[SevenNet-l3i5 (machine-learned potential)] CoPtF6 [R-3]: volume = 13 Å^3/atom [experimental value: volume 12.46 Å³/atom (diffraction)]
[SOGGA] V2B3 [Cmcm]: volume = 8 Å^3/atom [experimental value: volume 8.41 Å³/atom (diffraction)]
[r²SCAN] Mg2Cd2ZnTe5 [R3m]: volume = 33 Å^3/atom
[OFR2] LaTiNi2Zn [I-4m2]: volume = 17 Å^3/atom
[GGA-PBEsol] CdHg5S2Se4 [P1], +1% biaxial strain in the (001) plane: volume = 28 Å^3/atom
[HSE] LaAgCuZn3 [Amm2]: volume = 19 Å^3/atom
[HSE] V2MoRu [P4/mmm]: volume = 14 Å^3/atom
[r²SCAN] ordered In0.25Al0.75N [R3m]: volume = 12 Å^3/atom
[GGA-PBEsol] AlB3As4 [Cm]: volume = 16 Å^3/atom
[DFT-LDA] Li4SrP2 [R-3m]: volume = 17 Å^3/atom
[GGA-PBEsol] MgZn3Se3Te [Amm2]: volume = 25 Å^3/atom
[MACE-MPA-0 (machine-learned potential)] Zn2SnSiAs4 [I-42m], at a pressure of 1.5 GPa: volume = 24 Å^3/atom
[GGA-PBEsol] Zr8AgAuIn2 [C2/m], +3% biaxial strain in the (001) plane: volume = 21 Å^3/atom
[r²SCAN] BaRh3Ga2 [P6/mmm]: volume = 18 Å^3/atom
[PET-OMat-S (machine-learned potential)] CaAl4As4Se [R3m]: volume = 25 Å^3/atom
[DFT-LDA] CdSnGe2As4 [I-4]: volume = 26 Å^3/atom
[GGA-PBEsol] Sr2Ni3AuZn4 [Amm2]: volume = 18 Å^3/atom
[HISS] ordered HgSe0.5Te0.5 [R3m]: volume = 32 Å^3/atom
[r2SCAN+D3(BJ)-ATM+SOC] LaAg4Zn2 [I4/mmm]: volume = 19 Å^3/atom
[GGA-PBEsol] Co2CuAl5 [Pm]: volume = 13 Å^3/atom
[GGA-PBEsol] VPt4 [I4/m]: volume = 15 Å^3/atom
[MACE-MPA-0 (machine-learned potential)] MgTiCuPt [F-43m]: volume = 15 Å^3/atom
[PET-MAD-S 1.6 (machine-learned potential)] PtCuAl6 [P4/mmm]: volume = 14 Å^3/atom
[r²SCAN] Li2PbGeS4 [I-42m], under uniaxial strain of +2.4% in the [001] direction: volume = 21 Å^3/atom
[PBE0-1/3] Ga2AlAsSeS2 [Cm]: volume = 23 Å^3/atom
[GGA-PBEsol] Lu2Zr2Ag [I4/mmm]: volume = 23 Å^3/atom
[GGA-PBEsol] CrS2 [Pa-3]: volume = 15 Å^3/atom
[GGA-PBEsol] zinc-blende BeS, under uniaxial strain of +2% in the [001] direction: volume = 14 Å^3/atom
[PET-OMAD-S (machine-learned potential)] LaInS2 [R-3m]: volume = 27 Å^3/atom
[HSE] FrPtH2 [Cmcm]: volume = 24 Å^3/atom
[GGA-PBEsol] CaZrN2 [R-3m], at a pressure of 1.5 GPa: volume = 13 Å^3/atom
[r2SCAN+D3(BJ)] HfSeH2 [R-3m], (0001)-plane biaxial strain: -3%: volume = 12 Å^3/atom